Calculated properties

cubic Mn$_{2}$ZnTe$_{4}$ (Fd$\bar{3}$m, No. 227), (111)-plane biaxial strain: +1.5%; DFT-PBE; lattice parameter a 11.56 angstrom; ρ 5.898 g/cm^3; ⟨d$_{NN}$⟩ 2.713 angstrom; shortest Zn–neighbor distance in the first coordination shell 2.674 angstrom; distance from zinc to the furthest atom in its first coordination sphere 2.690 angstrom; strain component in the direction normal to (111) -1.223 %; vs experiment: unstrained Mn2ZnTe4 (spinel, Fd-3m): a = 11 Å (sample contains ZnTe and unknown impurity, X-ray diffraction)
Ru2Ir2Co (R3m), +3% uniaxial strain along [0001]; DFT-PBEsol; lattice parameter a 2.650 angstrom; c 33.09 angstrom; ρ 15.98 g/cm^3; ⟨d$_{NN}$⟩ 2.626 angstrom; shortest Co–neighbor distance in the first coordination shell 2.592 angstrom; distance from cobalt to the furthest atom in its first coordination sphere 2.653 angstrom
columbite-type Nb$_{2}$CaO$_{6}$, (001)-plane biaxial strain: +0.75%; DFT (LDA); lattice parameter a 14.96 angstrom; b 5.681 angstrom; c 5.125 angstrom; ρ 4.909 g/cm^3; ⟨d$_{NN}$⟩ 1.906 angstrom; shortest O–neighbor distance in the first coordination shell 1.784 angstrom; vs experiment: Nb2CaO6 (Pbcn): a = 14.94, b = 5.73, c = 5.22 Å (single crystal, single-crystal X-ray photographs, on the paper's own axes); Nb2CaO6 (fersmite, Pbcn): density = 4.79 g/cm³ (natural mineral, about 6 wt% rare-earth oxides and 2 wt% TiO2)
hexagonal SbTaAs$_{2}$Cl$_{2}$ (P$\bar{6}$m2, No. 187); PBE+D3(BJ); lattice parameter a 3.274 angstrom; c 13.45 angstrom; ρ 6.962 g/cm^3; ⟨d$_{NN}$⟩ 2.759 angstrom